DFT results

Compound	Symmetry	Case	Theory	Index of refraction at 589 nm (excitons included)	experiment
Ba3SrHf4O12	Amm2	+3.6% biaxial strain in the (001) plane	HSE06+BSE	2.166	-
GaAlO3	R3m	at 0.5 GPa	HSE06+BSE	1.958	-
C	Fd-3m	-1% uniaxial strain along [110]	HSE06+BSE	2.515	unstrained C (diamond, Fd-3m): refractive index 2.41 (at 600 nm)
YInGe2O7	C2	+2% biaxial strain in the (001) plane, other dimensions held	HSE06+BSE	1.965	-
CaMg3O4	Cmmm	-	HSE06+BSE	1.852	-
Al3P2As	P3m1	+1.5% uniaxial strain along [1-100], other dimensions held	HSE06+BSE	3.231	-
tetragonal PbTiO3	P4mm	-0.75% uniaxial strain along [110]	HSE06+BSE	2.630	unstrained PbTiO3 (P4mm): refractive index 2.668 (ceramic, at 633 nm, 300 K, ellipsometry)
CaZn2PCl3	Pm	-	G0W0+BSE	2.129	-